Calculated properties

Task: estimate the r²SCAN result for monoclinic Ni₃Pd (space group C2/m).
Answer: density 9.95 g/cm³, energy above competing phases 49 meV/atom, cohesive energy 4.45 eV/atom and states at Fermi level 1.03 per eV per atom

Q: What does r²SCAN give for wurtzite-stannite Cu₂CdGeS₄ (space group Pmn2₁)?
A: The shear modulus is 30 GPa and the Young's modulus is 79 GPa.

Q: What does PBEsol give for tetragonal Li₃YPt₂In₂ (space group P4̄m2)?
A: The volume is 17.5 Å³ per atom.

Task: estimate the r2SCAN+rVV10 result for a neutral Se vacancy in rhombohedral Sr₅PtSe₄ (space group R3̄m).
Answer: change of the net moment by a vacancy 0.56 μB

Q: What does r²SCAN give for ZnSc2Se4 (space group Fd-3m) (temperature: 300, carriers: electrons, doping: 19)?
A: The mobility of electrons at 300 K by AMSET along the second-best axis is 151 cm²/(V s), the share of polar phonons in the pure crystal's scattering of electrons at 300 K is 100 %, the rate at which polar phonons scatter electrons in the pure crystal at 300 K is 45.0 per ps, the mobility with 10¹⁹ electrons per cm³ at 300 K by AMSET is 193 cm²/(V s), the conductivity with 10¹⁹ electrons per cm³ at 300 K by AMSET is 310 S/cm and the peak power factor with electrons at 300 K by AMSET along the best axis is 6.0 μW/(cm K²).

Task: estimate the r²SCAN result for RbNaTiGeO5 (space group Aem2).
Answer: shear modulus 30 GPa and Young's modulus 77 GPa

Task: estimate the r2SCAN+rVV10 result for tetragonal KTl₃In₄Te₈ (space group P422).
Answer: volume 33.0 Å³ per atom

Task: estimate the a constant relaxation time in r2SCAN with spin-orbit coupling result for hexagonal MoSeS (space group P6̄m2) (temperature: 300, doping: 20).
Answer: Seebeck coefficient with 10²⁰ electrons per cm³ at 300 K from the bands alone -136 μV/K and Seebeck coefficient with 10²⁰ holes per cm³ at 300 K from the bands alone 157 μV/K

Q: What does r²SCAN give for Ca2BeAl2Si3 (space group P3m1)?
A: The shear modulus is 48 GPa and the Young's modulus is 116 GPa.

Task: estimate the r2SCAN+rVV10 result for tetragonal KSe₂ (space group I4/mcm) (remark: the magnetic order is undecided).
Answer: net magnetic moment 0.08 μB per atom

Task: estimate the r²SCAN result for orthorhombic PtTi₅O₁₂ (space group P2₁2₁2).
Answer: net magnetic moment 0.00 μB per atom

Q: What does derived from a search for surface states (r2SCAN) give for monoclinic In₂Si₂O₇ (space group P2₁/c)?
A: The share of the crystal's semilocal gap that the face keeps is 83 %.

Task: estimate the r²SCAN result for TiZn2Al (space group P4/mmm).
Answer: density 5.79 g/cm³, energy above competing phases -13 meV/atom, cohesive energy 3.16 eV/atom and states at Fermi level 0.35 per eV per atom

Q: What does r²SCAN give for TiBe2C2 (space group P-3m1)?
A: The density is 3.67 g/cm³, the energy above competing phases is 16 meV/atom, the cohesive energy is 6.05 eV/atom and the states at Fermi level is 0.08 per eV per atom.

Task: estimate the r2SCAN+rVV10 result for Cs2V3Sn2Sb3 (space group R-3m).
Answer: volume 28.1 Å³ per atom

Q: What does HSEsol give for monoclinic Cu₁₆Zn₈InSn₇Te₇Se₂₄Cl (space group Cm)?
A: The formation energy is -0.48 eV per atom.

Q: What does r²SCAN give for orthorhombic SnAs₂O₅ (space group Pbcn)?
A: The bulk modulus is 85 GPa.

Task: estimate the r2SCAN+rVV10 result for orthorhombic NaBiTiO₄ (space group Pca2₁).
Answer: formation energy -2.38 eV per atom

Q: What does HSE06 give for langasite-type La₃Ga₅SnO₁₄?
A: The volume is 13.3 Å³ per atom.
In experiments on it, the volume is 13.19 Å³/atom (diffraction).

Q: What does HSE06 give for ZnSnF6 (space group R-3)?
A: The computed band gap is 6.36 eV.

Task: estimate the r2SCAN+U+rVV10 result for orthorhombic CuSi₂O₅ (space group Pnma).
Answer: formation energy -2.46 eV per atom

Q: What does G0W0 with spin-orbit coupling give for Li2Zn6Al15TaO32 (space group R-3m)?
A: The computed band gap is 4.05 eV.

Q: What does r²SCAN give for tetragonal Ti₉N₁₀ (space group P4̄)?
A: The density is 5.03 g/cm³, the energy above competing phases is 45 meV/atom, the cohesive energy is 6.58 eV/atom and the states at Fermi level is 0.31 per eV per atom.

Q: What does r²SCAN give for He in an interstitial position in B-Ta₂O₅ (space group C2/c)?
A: The binding energy of one added He atom is -1.01 eV, the volume that one added He atom takes up is 8.1 Å³ and the change of the cell's net moment with one He atom added is 0.00 μB.

Q: What does PBEsol give for ScZrN2 (space group Cmmm)?
A: The bulk modulus is 244 GPa.

Task: estimate the r²SCAN result for hexagonal HfMnSi (space group P6̄2m).
Answer: largest atomic moment 3.11 μB, magnetisation 0.66 T, size of the spin polarisation at Fermi level 52 % and lead of parallel spins over the best other order 81.3 meV per magnetic atom

Task: estimate the r²SCAN result for AcZr2N3 (space group Immm).
Answer: net magnetic moment 0.00 μB per atom

Task: estimate the HSE06 result for Rb3MnRh2Sn5O16 (space group P-1).
Answer: computed band gap 2.88 eV

Q: What does r²SCAN give for the (001) surface of monoclinic Cr₂VBO₆ (space group P2₁/c)?
A: The surface energy is 1.54 J/m².

Task: estimate the r²SCAN result for orthorhombic Si₈O₁₇ (space group Pmm2).
Answer: net magnetic moment 0.00 μB per atom

Q: What does r²SCAN give for Fe2CoAu (space group P4/nmm)?
A: The formation energy is -0.05 eV per atom.

Task: estimate the HSE06 result for trigonal MgPdBr₆ (space group P3̄1c).
Answer: computed least direct gap 2.11 eV and computed band gap with spin-orbit coupling 1.83 eV